First-principles data

compound, symmetry, system, theory, remark, result, measured
MgCdHgTe3, C2221, -, PET-MAD-S 1.6+D3(BJ) (machine-learned potential), -, G_Hill 11.94 GPa; Hill-averaged Young's modulus 32.59 GPa; Poisson's ratio (Voigt–Reuss–Hill average) 0.365; aggregate compressional wave velocity VP 3.101 km s⁻¹; polycrystalline shear wave velocity 1.430 km s⁻¹; θD from the mean sound velocity 147.8 K, -
Cr3FeS4, I-42m, on the lattice of Cu3FeS4, DFT (r2SCAN), -, D(E) averaged from about 0.2 eV below to about 0.2 eV above EF 0.767 states/eV per atom; spin polarization ratio near the Fermi energy 37.88 %; max. atomic spin moment ms 3.466 μB, -
Al5CoPt4, P4/mmm, -, DFT (r2SCAN), doubtful: it includes the strain energy of another functional's geometry, E_f -0.9 eV atom⁻¹, -
SnCdNaKS4, I-4, -, DFT (r2SCAN), -, electron effective mass m* 0.31 m₀, -
indium suboxide, R-3m, -, DFT (LDA), -, D(E) averaged from about 0.2 eV below to about 0.2 eV above EF 0.198 states/eV per atom, -
Ir2RuGe, Fm-3m, -, DFT (PBEsol), -, D(E) averaged from about 0.2 eV below to about 0.2 eV above EF 1.755 states/eV per atom; mean Fermi velocity ⟨vF⟩ 2.189 10⁵ m/s; spin polarization ratio near the Fermi energy -36.39 %; max. atomic spin moment ms 0.794 μB, -
CuPt-ordered InP0.5As0.5, R3m, -, hybrid DFT (HSE06), -, calculated minimum direct band gap 0.562 eV, -
MnKAs, P4/nmm, -, MACE-MPA-0 (machine-learned potential), not the ground state; doubtful: it includes the strain energy of another functional's geometry, E_f -0.3 eV atom⁻¹, -
CoCu2I4, Fmm2, +1.5% isotropic strain within the (001) plane, hybrid DFT (HSE06), -, max. atomic spin moment ms 2.563 μB; median optical excitation energy 7.804 eV, -
CdBe2Se3, Cc, -, DFT (PBEsol), -, hole effective mass mh* harmonically averaged over directions 0.403 m₀, -
CoNi2InSb, P3m1, -, PET-OMat-S (machine-learned potential), -, E_f 0.0 eV atom⁻¹, -
2H-gallium arsenide, -, +3% isotropic strain within the (11-20) plane, hybrid DFT (HSE06), -, volume per atom 24 Å³ per atom, unstrained GaAs (F-43m): volume = 22.59 Å³/atom (diffraction)
Zn3STe2, P3m1, -, hybrid DFT (HSE06), -, calculated minimum direct band gap 1.281 eV, -
GaAlPAs, P3m1, +3% biaxial strain in the (0001) plane, GFN1-xTB (tight binding), -, strain energy Es 16.76 meV/atom; half-trace of the in-plane stress tensor (compression negative) 3.823 GPa, -
Ag2YAl, Fm-3m, -, hybrid DFT (HSE06), -, volume per atom 20 Å³ per atom, -
ZrHfCSi, R3m, -, SevenNet-l3i5 (machine-learned potential), -, lowest ω_opt(Γ) (< 0 if imaginary) 125.1 cm⁻¹, -